Computed values

crystal  space group  system  lab value  functional  remark  result
Ca₅In  C2/m  -  -  LDA  doubtful  mean density of states in a window of roughly ±0.2 eV centred on EF 0.963 states/eV per atom
Pb5CdSn2Te8  Cm  -  -  LDA  -  hole effective mass (harmonic mean over directions) 0.217 mₑ
orthorhombic silicon phosphide  Cmc2₁  -  volume = 20.64 Å³/atom (293 K, diffraction)  r2SCAN+D3(BJ)  -  cell volume per atom 20 Å³/atom
WAl₈  I4/mmm  -  -  HSE06  without LO-TO splitting  maximum zone-center phonon frequency (no LO-TO splitting) 338 cm^-1
tetragonal SrTiO3  I4/mcm  -  volume = 11.84 Å³/atom (diffraction)  optB88-vdW  -  cell volume per atom 12 Å³/atom
Sr₂SnPbO₆  C2/m  -  -  r2SCAN-L  doubtful  hole effective mass (harmonic mean over directions) 1.982 mₑ
C₂Cl₄N₃P  Cmcm  at 0.5 GPa  -  LC-ωPBE  -  computed minimum direct energy gap 10.93 eV
Mo₅Ni₄  I4/mmm  -1% uniaxial strain along [110]  -  PET-OMat-S (machine-learned potential)  -  cell volume per atom 13 Å³/atom
CaIr₂In₂  I4/mmm  -  -  PBEsol  -  cell volume per atom 21 Å³/atom
Co₃Ni  R3̄m  +3% biaxial strain in the (0001) plane, other dimensions held  -  LDA  -  total magnetic moment per atom 1.4 μB per atom
C₆H₅FN₂  P1̄  at 4.5 GPa  -  r2SCAN+D3(BJ)  doubtful  hole effective mass (harmonic mean over directions) 4.149 mₑ
Ti2Al3Co3  R-3m  on the lattice of Ti2Al3Pt3  -  r2SCAN  -  compression modulus 67 GPa
Nb2In  I4/mmm  -  -  HSE06  -  cell volume per atom 19 Å³/atom
triiron aluminide  Fm3̄m  +2% biaxial strain in the (111) plane  unstrained Fe3Al (D03, Fm-3m): ordered moment = 1.46 μB (for Fe, 298 K, A site, neutron diffraction), magnetic anisotropy constant = -0.008 MJ/m³ (300 K, ordered)  PBEsol  -  mean density of states in a window of roughly ±0.2 eV centred on EF 0.905 states/eV per atom; mean magnitude of the group velocity on the Fermi surface 2.408 10⁵ m/s; spin polarisation in the vicinity of the Fermi level -47.73 %; max. atomic spin moment ms 2.353 μB; magnetocrystalline anisotropy K per atom (K > 0 for an easy axis) -0.032 meV atom⁻¹; K_MCA (> 0 for an easy axis) -0.439 MJ/m³
HgSnSeTe  P6₃mc  -  -  LAK  -  median optical transition energy 3.304 eV
Ti4CoAl3  Cm  -0.5% biaxial strain in the (001) plane  -  SOGGA11  -  mean density of states in a window of roughly ±0.2 eV centred on EF 0.984 states/eV per atom
ordered Hf₀.₅Ti₁.₅Sn  P3̄m1  P-3m1 order with 43% unlike pairs  -  optB88-vdW  -  mean density of states in a window of roughly ±0.4 eV centred on EF 0.929 states/eV per atom
V₂MoO₈  C2/m  at 2 GPa  V2MoO8 (Cmm2) at ambient pressure: volume = 13.18 Å³/atom (diffraction)  HSE06  -  cell volume per atom 12 Å³/atom
BaPtGe  P2₁3  -  volume = 25.59 Å³/atom (diffraction)  r2SCAN  -  cell volume per atom 26 Å³/atom
AgSbS  Pnma  -  -  PBEsol+D3(BJ)  doubtful: it includes the strain energy of another functional's geometry  enthalpy of formation 0.0 eV per atom
YSb2O4Cl  P4/mmm  -  -  SevenNet-l3i5 (machine-learned potential)  -  lowest zone-center optical phonon frequency (negative if imaginary) 61.76 cm^-1
MoSn₃Te₈  P3m1  -  -  r2SCAN+rVV10  doubtful: it relaxed to a cell whose proportions differ from the given one's by over 8%  cell volume per atom 31 Å³/atom
Sc₂Au₂Cd₃  C2/m  -  -  PBEsol  doubtful: it relaxed to a cell whose proportions differ from the given one's by over 8%  mean density of states in a window of roughly ±0.2 eV centred on EF 0.445 states/eV per atom
C₁₆H₁₀ZnN₄O₂  P1̄  at 2 GPa  -  PBE0  -  computed minimum direct energy gap 4.047 eV
VMnIrCo  Pmmm  -  -  PBEsol  without LO-TO splitting  maximum zone-center phonon frequency (no LO-TO splitting) 262 cm^-1
ScBi₃Sb₂Te₉  P3m1  +1% uniaxial strain along [11-20]  -  LDA  -  computed minimum direct energy gap 0.325 eV
Hf₂Zr₆ON  Fm3̄m  -  -  AM05  -  mean density of states in a window of roughly ±0.2 eV centred on EF 0.789 states/eV per atom
SrB2PbS6  R-3  -  -  r2SCAN  -  computed Eg 0.7 eV
Ca₃In₂O₆  I4/mmm  -  -  r2SCAN  -  median optical transition energy 7.804 eV
Ag3Cu3Pt  Cmcm  +1% biaxial strain in the (100) plane, other dimensions held  -  PET-OMat-S (machine-learned potential)  -  E_strain 2.371 meV atom⁻¹; average in-plane stress (tensile positive) 2.474 GPa
Ba6HfSn3O14  Amm2  -  -  MACE-MPA-0+D3(BJ) (machine-learned potential)  without LO-TO splitting  maximum zone-center phonon frequency (no LO-TO splitting) 722 cm^-1
WC  P63/mmc  -  -  BEEF-vdW  -  reflectance R at λ = 589 nm 56.90 %; real refractive index (589 nm) 3.946; optical constant k at λ = 589 nm 3.487; real refractive index (193 nm) 2.073; optical constant k at λ = 193 nm 1.959